EAM (force field) predicts that L12 Au3Ni (Pm-3m) (at 8 GPa) has a volume per atom of 15 Å³/atom.
r2SCAN meta-GGA predicts that ordered Sn0.75Ge0.25O2 (Pmmm, No. 47) has a unit cell dimension a of 3.133 Å, a unit-cell parameter b of 6.596 Å, a unit-cell edge length c of 6.663 Å, a ρ of 6.715 g/cc and a mean NN distance of 1.991 Å.
AM05 predicts that CuIn2SnO6 (P-6m2, No. 187) has a magnetization M of 0.1 μ_B/atom.
DFT (PBE) predicts that tetragonal CsPb2Cl5 (I4/mcm, No. 140) (at 2 GPa) has a volume per atom of 28 Å³/atom. Experiment gives CsPb2Cl5 (I4/mcm) at ambient pressure a volume of 30.19 Å³/atom (223 K, diffraction).